DFT results

When tetragonal ScRh2NiB in #123 (-1.5% biaxial strain in the (110) plane) is calculated with TPSS, the electronic DOS in a window of about ±0.2 eV centered on the Fermi energy is 0.058 states/eV per atom.

We ran LDA on cubic CaAgRhH6 in #216 (+1.5% uniaxial strain along [001]) and found that its cell volume per atom is 9 Å3/atom.

When orthorhombic Cu2InGaSe2S2 in #42 is calculated with r²SCAN, the calculated density is 5.171 g/cm^3, the mean nearest-neighbour distance is 2.353 Å, the a-axis length is 7.823 Å, the b lattice parameter is 7.907 Å, the unit cell dimension c is 11.08 Å and the mean bond length at the S site for 4-fold coordination is 2.353 Å.

When tetragonal Zr3BC3 in #123 is calculated with r²SCAN, the formation energy per atom is -0.9 eV atom⁻¹.

When tetragonal TiHg in #123 is calculated with GGA-PBEsol, the cell volume per atom is 18 Å3/atom. When it is measured, the volume is 18.29 Å³/atom (diffraction).

When CsCl-type barium monotelluride (-1.5% biaxial strain in the (001) plane, other dimensions held) is calculated with PET-OMAD-S (machine-learned potential), the ΔE vs. the undeformed cell is 4.723 meV/atom and the avg. in-plane stress (+ = tension) is -1.421 GPa.

We ran r²SCAN on rhombohedral CrPtS2 in #166 (remark: doubtful: it relaxed to a cell whose proportions differ from the given one's by over 8%) and found that its min. optical phonon freq. at Γ (imag. as negative) is 110.2 cm-1.

When cubic CdHf3N4 in #221 is calculated with HSE12s, the cell volume per atom is 12 Å3/atom.

We ran PET-OMAD-S (machine-learned potential) on orthorhombic TiSSe in #62 and found that its bulk modulus B_0 is 31 GPa.

When K2MgCdBi2 in P-4m2 is calculated with PET-OMAD-S (machine-learned potential), the cell volume per atom is 33 Å3/atom.

We ran GGA-PBEsol on monoclinic SrZn2F6 in #12 (-2.4% biaxial strain in the (001) plane) and found that its cell volume per atom is 14 Å3/atom.

We ran r²SCAN+SOC on Mg3Zr2 in R-3m and found that its formation energy per atom is 0.0 eV atom⁻¹.

When cubic Cs2NaAlH6 in #225 is calculated with r²SCAN, the calculated density is 3.372 g/cm^3, the mean nearest-neighbour distance is 2.115 Å, the a-axis length is 8.591 Å and the mean Al-site bond distance (CN = 6) is 1.790 Å.

We ran HISS on orthorhombic SrMgAl4 in #65 and found that its cell volume per atom is 22 Å3/atom.

When orthorhombic MgHg3Se2Te2 in #35 is calculated with vdW-DF3-opt1, the cell volume per atom is 32 Å3/atom.

We ran r²SCAN+rVV10 on RuPt in P4/mmm and found that its electronic DOS in a window of about ±0.2 eV centered on the Fermi energy is 1.294 states/eV per atom and its average electron speed at the Fermi level is 5.006 10⁵ m/s.